Computed values

Crystal; Space group; System; Theory; Remark; Result; measured
Nb3Pd; Pm-3n; (211) surface; the study of adsorption in HSE06 (starting from r2SCAN's structures); -; Ead of O using HSE06 -2.949 eV; -
Cd4Te6O13Cl6; P-1; -; r2SCAN+rVV10; -; volume per atom 17 A^3/atom; volume = 17.57 Å³/atom (293 K, diffraction)
Zn4B6O13; I-43m; (110) surface; r2SCAN; -; VBM depth below vacuum 6.2 eV; -
In2SeS2; I41md; -; HSE06; -; total magnetic moment per atom 0.0 Bohr magnetons per atom; -
BaLaCuSe3; Pnma; -; r2SCAN; -; r2SCAN-calculated ε_inf 6.49; -
Fe5Ni3; Cmmm; (221) surface; r2SCAN; -; ΔE_O* (r2SCAN) -0.97 eV; -
Nb5Os; Cmmm; (001) surface; RPBE; on the Nb side of (001), nearest to Nb; RPBE activation energy for N2 dissociation from the gas phase 0.04 eV; -
enargite (Cu3AsS4); -; -; r2SCAN; -; B0 82 GPa; -
Mg2C3 (dimagnesium tricarbide); C2/m; Cu in an interstitial position; r2SCAN; -; "volume change on inserting one Cu atom 17.2 Å^3; change in total magnetic moment of the cell on adding one Cu atom 0.00 Bohr magnetons"; -
SnWO4 (tin(II) tungstate); Pnna; Ag in an interstitial position; the study of a defect (r2SCAN, against HSE06's band edges); -; "formation energy of the defect with the Fermi level at mid-gap, under growth conditions that favour it 1.51 eV; formation energy of interstitial Ag at mid-gap, referenced to elemental Ag 1.51 eV"; -
ZrGa2-type TiAl2; -; (131) surface; RPBE; -; *NH adsorption energy ΔE from RPBE -1.12 eV; -
KCu2VSe4; Ama2; -; r2SCAN; -; r2SCAN-calculated ε_inf 6.46; -
Hg4BeSe5; I-4; interstitial O; r2SCAN+rVV10; -; "binding energy of a single interstitial O atom 0.95 eV; volume change on inserting one O atom 10.0 Å^3; change in total magnetic moment of the cell on adding one O atom 0.00 Bohr magnetons"; -
Na2SrNb2O7; I4/mmm; (001) surface; r2SCAN+rVV10; -; VBM depth below vacuum 5.4 eV; -
Y2AsO; R-3m; -; r2SCAN+rVV10; -; "mean surface energy of the equilibrium morphology 0.819 J m-2; relative area of the most exposed facet family in the Wulff construction 44 %; particle flatness (Wulff model) 1; crystal elongation from the Wulff construction 1.04; equilibrium crystal shape (ECS) sphericity Ψ 0.91; formation energy at a particle size of 5 nm -2.162 eV/atom"; -
SrGa2Te2Se2; Cccm; (011) surface; r2SCAN+rVV10; -; E_surf 0.3 J m-2; -
zinc-blende calcium monoselenide; -; -; r2SCAN+rVV10; -; "crystal density 2.84 g/cm^3; cohesive energy Ec 4.45 eV/atom"; "CaSe (B1, Fm-3m): density = 3.77 g/cm³; CaSe (Fm-3m): cohesive energy = 185 kcal/mol (six-coordinate structure)"
DyPaO4; P4/mmm; -; HSE06; 4f levels left out; "computed lowest direct bandgap 4.30 eV; computed Eg^SOC 3.91 eV"; -
D022 TiAl3; I4/mmm; (101) surface; r2SCAN; -; WF 4.4 eV; -
MgBeTe2; I-42d; -; HSEsol; -; computed energy band gap 2.7 eV; -
CaTi3N4; I4/mmm; -; r2SCAN; -; total magnetic moment per atom 0.0 Bohr magnetons per atom; -
SrNi2Si; Pmmn; -; r2SCAN; -; B0 78 GPa; -
γ-Li8Ag5; -; compare: mixture; PBEsol; -; "volume V from the PBE functional revised for solids (PBEsol) 16.11 A^3/atom; energy of formation ΔEf (GGA-PBEsol) -0.178 eV/atom"; -
Ca2NiWO6; P21/c; -; r2SCAN+U; -; "crystal density 6.05 g/cm^3; signed distance to the hull of all other phases (positive above) -3 meV/atom"; -
Rh2O3; R-3c; -; HSE06; -; computed lowest direct bandgap 2.71 eV; Rh2O3 (III, Pbca): band gap = 1.2 eV
Sr2Rh2Zn; Immm; -; r2SCAN; -; "crystal density 6.61 g/cm^3; signed distance to the hull of all other phases (positive above) -1 meV/atom; cohesive energy Ec 3.56 eV/atom; density of states at the Fermi energy 0.41 per eV per atom"; -
Pb15OsTe24; P1; -; r2SCAN+rVV10; -; formation energy -0.3 eV/atom; -
K3Tb(PO4)2; P21/m; -; r2SCAN; -; "shear modulus G 34 GPa; Young's modulus of elasticity 86 GPa"; -
BaLaGaO4; P212121; -; r2SCAN; -; "crystal density 6.34 g/cm^3; signed distance to the hull of all other phases (positive above) -27 meV/atom; cohesive energy Ec 5.85 eV/atom"; -
orthorhombic lutetium tungstate; -; neutral vacant O site; r2SCAN; -; change in net spin moment caused by a single vacancy 0.00 Bohr magnetons; -
Sc5WRu6; Cmmm; Cl in an interstitial position; r2SCAN; -; "binding energy of a single interstitial Cl atom -1.75 eV; volume change on inserting one Cl atom 23.7 Å^3; change in total magnetic moment of the cell on adding one Cl atom 0.00 Bohr magnetons"; -
L21 ScCu2Al; -; -; r2SCAN; -; formation energy -0.4 eV/atom; -